First-principles data

* rhombohedral GaLuSr<sub>3</sub>O<sub>6</sub> (space group R-3c): HSEsol computed E<sub>g</sub> 5.19 eV
* tetragonal ULi<sub>4</sub>O<sub>5</sub> (space group I4/m): HSE06 computed E<sub>g</sub> 4.04 eV
* YPtSb (space group F-43m): HSE06 computed E<sub>g</sub> 0.79 eV [measured: band gap 0.16 eV (high-temperature resistivity)]
* MnTi7O16 (space group P2/m): r2SCAN computed E<sub>g</sub> 1.65 eV
* LuYCu2O4 (space group R-3m): HSE06 computed E<sub>g</sub> 3.98 eV
* monoclinic MoLaCa<sub>2</sub>O<sub>5</sub>N (space group P2<sub>1</sub>): HSE06 computed E<sub>g</sub> 3.41 eV
* rhombohedral Hf<sub>2</sub>MgN<sub>2</sub>Se<sub>2</sub> (space group R-3m): HSE06 computed E<sub>g</sub> 2.11 eV
* triclinic In<sub>8</sub>ZrRuB<sub>10</sub>O<sub>30</sub> (space group P1): HSE06 computed E<sub>g</sub> 1.86 eV